formula & experimental value & theory & volume per atom [Å³ per atom] \\
\hline
delta-VN & volume = 8.82 Å³/atom (293 K, diffraction) & GFN1-xTB (tight binding) & 8 \\